First-principles data

At the G0W0@HSE06 level, columbite calcium metaniobate (on the r2SCAN structure) shows a theoretical band gap of 6.2 eV.
According to PBE0, SnP₂S₆ (space group R3) has a theoretical band gap of 3.0 eV. As measured, it has a band gap of 2.3 eV (layered rhombohedral R3, single crystal, UV-Vis-NIR transmission).
According to BEEF-vdW, alpha-tungsten hexachloride has a volume of 30 Å³/atom. Experiment gives it a volume of 25.50 Å³/atom (diffraction).
According to r2SCANh, hexagonal cadmium sulfide (remark: without LO-TO splitting) has a highest phonon wavenumber at q = 0 (without LO–TO splitting) of 300 1/cm. As measured, CdS (F-43m) has a highest zone-centre phonon of 246 cm⁻¹ (film, 4.1 nm, 100 K, in situ resonant Raman).
According to r2SCAN0, Tl₄CdI₆ (space group P4/mnc) has a theoretical band gap of 3.7 eV. When Tl4CdI6 (P4/mnc) is measured, the band gap is 2.8 eV (direct).
According to HSEsol, green phase BaTm₂CuO₅ (remark: of the electrons alone, at long wavelengths) has an optical refractive index of 2.06 and a birefringence Δn of 0.0565.
According to HSEsol, LiCrGe₂O₆ (space group P2₁/c) has a theoretical direct band gap of 4.71 eV.
According to r2SCAN, tetragonal CsAuBr₃ perovskite has a ΔHf of -1.0 eV/atom.
According to SCAN, 211 MAX phase Nb₂AlC has a single-crystal elastic constant C33 of 307 GPa, a single-crystal elastic constant C44 of 146 GPa and a single-crystal elastic constant C66 of 112 GPa.
According to optB88-vdW, lacunar spinel AlV₄S₈ (space group F4̄3m) has a volume of 18 Å³/atom.
At the revPBE+D3 level, GdPt2 (space group Fd-3m) (remark: in its own antiferromagnetic order) shows a net spin moment of 0.0 μB/atom. Measurements on it find a net moment of 2.33 μB/atom (roughly, by magnetic measurements).
At the r2SCAN+D3 level, Pb₂(VO)₃(SeO₃)₅ (space group Pnma) (remark: in its own antiferromagnetic order) shows a net spin moment of 0.0 μB/atom.